{"compound": "hexagonal rhenium diboride", "method": "r2SCANh", "energy of formation [eV per atom]": -0.5}
{"compound": "tetragonal CuB2O4 (copper metaborate)", "space_group": "I-42d, tetragonal", "method": "r2SCAN meta-GGA", "energy of formation [eV per atom]": -2.1}
{"compound": "triclinic AgBiP2S6", "space_group": "P-1, triclinic", "method": "vdW-DF-cx", "energy of formation [eV per atom]": -0.3}
{"compound": "Cr3Si-type trimolybdenum silicide", "experiment": "a = 4.888 Å (A15)", "method": "PBE0", "lattice constant a [Å]": 4.855}
{"compound": "inverse spinel NFO", "space_group": "Imma, orthorhombic", "method": "PBE0", "remark": "the highest of several in any direction", "LO phonon at Γ [cm⁻¹]": 714}
{"compound": "orthorhombic Na2ZnSn2S6", "space_group": "Fdd2, orthorhombic", "method": "HSE06 hybrid DFT", "energy of formation [eV per atom]": -0.8}
{"compound": "CsTa3O6(SeO3)2", "space_group": "P-3m1", "experiment": "volume 15.47 Å³/atom (293 K, diffraction)", "method": "r2SCAN+rVV10", "volume [Å³ per atom]": 15}
{"compound": "Eu3Sb4S9", "space_group": "Pnma", "method": "r2SCAN+rVV10", "spin moment of Eu [μB]": 6.78}
{"compound": "L12 ScRh3", "experiment": "formation enthalpy -207 kJ/mol (give or take 0.015, by direct synthesis calorimetry)", "method": "DFT (PBEsol)", "energy of formation [eV per atom]": -0.6}
{"compound": "Th7Rh3", "space_group": "P63mc", "experiment": "volume 27.40 Å³/atom (diffraction)", "method": "DFT (PBE)", "volume [Å³ per atom]": 28}
{"compound": "orthorhombic TbFeO3 (terbium orthoferrite)", "space_group": "Pnma, orthorhombic", "method": "revPBE", "remark": "in its own antiferromagnetic order; 4f moments left out", "net moment [μB per atom]": 0.0}
{"compound": "rock salt silver(I) chloride", "space_group": "Fm-3m, cubic", "experiment": "a = 5.55 Å", "method": "DFT (PBE)", "lattice constant a [Å]": 5.611}
{"compound": "orthorhombic terbium manganite", "experiment": "ordered moment 3.9 μB (single crystal, for Mn, 15 K, neutron diffraction)", "method": "vdW-DF3-opt2", "remark": "4f moments left out", "spin moment of Mn [μB]": 2.99}
{"compound": "tolbachite (cupric chloride)", "experiment": "formation enthalpy -220.1 kJ/mol (298 K)", "method": "DFT (PBE)", "energy of formation [eV per atom]": -0.6}
{"compound": "triclinic K2Mn(SO4)2·2H2O", "space_group": "P-1, triclinic", "experiment": "volume 11.94 Å³/atom (diffraction)", "method": "DFT (PBE)", "volume [Å³ per atom]": 13}
{"compound": "monoclinic Tl2Te (dithallium telluride)", "space_group": "C2/c, monoclinic", "experiment": "volume 32.68 Å³/atom (293 K, diffraction)", "method": "optB88-vdW", "volume [Å³ per atom]": 35}
{"compound": "orthorhombic CuSe3Br", "space_group": "Pmna, orthorhombic", "method": "rev-vdW-DF2", "calculated least direct gap [eV]": 0.87}
{"compound": "spinel zinc chromite", "method": "BLYP", "static permittivity": 12}
{"compound": "B2 thallous bromide", "system": "at the r2SCAN+rVV10 geometry", "experiment": "refractive index 2.4 (298 K)", "method": "HSE06 hybrid DFT", "remark": "on the structure from r²SCAN+rVV10, of the electrons alone, at long wavelengths", "refractive index": 2.35, "birefringence": 0.000}
{"compound": "hexagonal Be (beryllium)", "space_group": "P6_3/mmc, hexagonal", "method": "revTPSS", "remark": "without LO-TO splitting", "top optical phonon [cm⁻¹]": 712}
{"compound": "B2 RuGa", "method": "r2SCANh", "net moment [μB per atom]": 0.2}
{"compound": "tetragonal CeCoIn5", "space_group": "P4/mmm, tetragonal", "method": "BLYP", "isotropic shear modulus [GPa]": 27.3, "isotropic Young's modulus [GPa]": 69.2, "isotropic Poisson's ratio": 0.266, "elastic constant C11 [GPa]": 86.7, "elastic constant C12 [GPa]": 28.6, "elastic constant C13 [GPa]": 31.3}
{"compound": "orthorhombic K2PdSe10", "space_group": "Pbam, orthorhombic", "method": "r2SCANh", "volume [Å³ per atom]": 30}
{"compound": "cubic cerium(IV) oxide", "experiment": "static permittivity 21.2 (293 K, at 0.5 to 1.5 MHz)", "method": "r2SCAN+D4", "static permittivity": 28}